First-principles data

* V$_2$CaK$_2$O$_7$ (space group P$\bar{1}$): DFT-HSE06 calculated smallest direct band-gap energy E$_g$,dir 5.08 eV, calculated E$_{gap}$ with SO coupling 5.03 eV
* CsNpTe2 (space group P63/mmc): DFT-HSE06 calculated smallest direct band-gap energy E$_g$,dir 1.88 eV
* AuMnBr$_6$ (space group C2/m): r2SCAN+U+rVV10 calculated smallest direct band-gap energy E$_g$,dir 0.67 eV, calculated E$_{gap}$ with SO coupling 0.49 eV
* LiZr$_2$As$_3$O$_{12}$ (space group R$\bar{3}$c): DFT-r2SCAN calculated smallest direct band-gap energy E$_g$,dir 4.63 eV
* La$_5$O$_{10}$Te$_2$Br$_3$ (space group C2/m): DFT-HSE06 calculated smallest direct band-gap energy E$_g$,dir 4.74 eV, calculated E$_{gap}$ with SO coupling 4.65 eV, calculated lowest direct energy gap with spin–orbit effects 4.67 eV
* B-V2O5 (space group C2/c): DFT-HSE06 calculated smallest direct band-gap energy E$_g$,dir 2.82 eV, calculated E$_{gap}$ with SO coupling 2.64 eV [experimental value: V2O5 (Pmmn): smallest direct gap = 2.3 eV (powder, diffuse reflectance), band gap = 2.35 eV]
* Na$_2$ZnPO$_5$H (space group P2$_1$/c): DFT-HSE06 calculated smallest direct band-gap energy E$_g$,dir 5.64 eV, calculated E$_{gap}$ with SO coupling 5.62 eV
* C$_2$H$_8$CuMoN$_2$O$_4$ (space group P2$_1$/c): DFT-HSE06 calculated smallest direct band-gap energy E$_g$,dir 4.40 eV
* C$_{12}$H$_8$CoCuN$_8$O$_4$ (space group C2/c): DFT-HSE06 calculated smallest direct band-gap energy E$_g$,dir 3.34 eV
* PuKCsF$_6$ (space group P$\bar{3}$1c): DFT-r2SCAN calculated smallest direct band-gap energy E$_g$,dir 1.50 eV, calculated E$_{gap}$ with SO coupling 1.28 eV
* Ca(OH)Cl·4H$_2$O (space group P$\bar{1}$): DFT-HSE06 calculated smallest direct band-gap energy E$_g$,dir 6.29 eV, calculated E$_{gap}$ with SO coupling 6.29 eV
* HgLi$_2$GeF$_8$ (space group C2/m): DFT-HSE06 calculated smallest direct band-gap energy E$_g$,dir 5.74 eV, calculated E$_{gap}$ with SO coupling 4.85 eV, calculated lowest direct energy gap with spin–orbit effects 5.56 eV